Formula; Symmetry; System; Functional; Remark; Result; experiment
YAgF4; Pnma; -; r²SCAN; -; "hole polaron level above the VBM 3.14 eV; stabilisation energy of the self-trapped hole relative to the delocalised hole 1.44 eV"; -
Hf2SiC(20-21) surface; P6_3/mmc; -; r²SCAN; -; surface energy γ 2.07 J/m2; -
ordered K0.5Li0.5SnOF3; Pnma; -; HSE06; -; theoretical E_gap 4.86 eV; -
Mn7Co; Im-3m; -; r²SCAN; -; heat of formation -0.02 eV per atom; -
ScHfW3C5; Pmn2_1; -; r²SCAN; -; heat of formation -0.47 eV per atom; -
PON; I212121; -; r²SCAN+rVV10; -; magnetic moment per atom 0.00 Bohr magnetons per atom; -
Sr(NO3)2; P2_1/c; -; r²SCAN+rVV10; -; heat of formation -1.20 eV per atom; Sr(NO3)2 (Pa-3): formation enthalpy = -978.2 kJ/mol (298 K)
Cs6Pb5InBr18; P2_1; -; r²SCAN+rVV10; -; heat of formation -1.45 eV per atom; -
Zr3SiO8; I-42m; -; r²SCAN; -; "hole polaron level above the VBM 1.40 eV; stabilisation energy of the self-trapped hole relative to the delocalised hole 0.48 eV"; -
HgAl2S4; Fd-3m; -; r²SCAN+rVV10; -; average volume per atom 19.4 Å3/atom; HgAl2S4 (I-4): volume = 22.07 Å³/atom (diffraction)
CuNiO2; C2/m; -; r²SCAN+U; -; incompressibility 175 GPa; -
CoMn2V3O8(0001) surface; R-3m; -; RPBE; on (0001), C next to Co, O to Co and Mn; DFT-RPBE energy of side-by-side CO2 dissociation products -0.74 eV; -
ZrAuGa; P-6m2; -; r²SCAN; -; average volume per atom 18.5 Å3/atom; -
Sc5Mg12Al; P31m; -; r²SCAN; -; incompressibility 46 GPa; -
MgIn10Se10S6; R3m; -; r²SCAN; -; formation energy ΔEcp relative to the most competing phases 32 meV per atom; -
CuTe2O4Br; Pca2_1; Sb_Te center; the study of a defect (r²SCAN+rVV10, against HSE06's band edges); -; defect formation energy at mid-gap under the most favorable growth conditions 0.83 eV; -
LuCuThS4; P4_122; -; r²SCAN; -; magnetic moment per atom 0.00 Bohr magnetons per atom; -
La2O2(CO3); C2/c; -; SCAN; -; average volume per atom 14.3 Å3/atom; -
V9CoAl2; P-3c1; -; r²SCAN; -; incompressibility 181 GPa; -
TiNbMo; P3m1; (01-12) surface; PBEsol; -; surface energy γ 2.55 J/m2; -
CaInN; P4/nmm; -; r²SCAN+rVV10; -; average volume per atom 18.0 Å3/atom; -
C14 MgCo2; P63/mmc; double counting: fixed, kelvin: 600; r²SCAN+DMFT at 600 K with a fixed double counting, paramagnetic; -; band gap of the paramagnetic state from DMFT 0.0 eV; -
TiTa4N5(01-12) surface; R-3m; -; r²SCAN; -; work function 4.85 eV; -
Ag7Ga6Te13; C2; -; r²SCAN; -; average volume per atom 30.7 Å3/atom; -